Formula & Space group & Functional & Remark & ΔE$_{f}$ [eV atom⁻¹] & observed \\
\hline
GaNiCe & P$\bar{6}$2m & PET-OMat-S (machine-learned potential) & - & -0.60 & - \\
GaAlN2 & Pmn21 & DFT-r2SCAN & - & -1.14 & - \\
scandium thiophosphate & I$\bar{4}$ & DFT (LDA) & - & -0.90 & - \\
Mn$_{2}$Ta Laves phase & - & DFT-PBEsol & - & -0.28 & formation enthalpy -43 kJ/mol, or -0.15 eV per atom (give or take 0.026, by direct synthesis calorimetry) \\
BaErNi2O5 & P4/mmm & PBE+U & - & -2.34 & - \\
delta-Al$_{3}$Pd$_{2}$ & P$\bar{3}$m1 & DFT-PBE & doubtful: it includes the strain energy of another functional's geometry & -0.76 & - \\
SnSi$_{2}$O$_{6}$ & C222 & DFT-PBEsol & - & -2.31 & - \\
ordered SnHf$_{0.5}$Zr$_{0.5}$O$_{3}$ & P4/mmm & DFT-PBE & - & -2.39 & - \\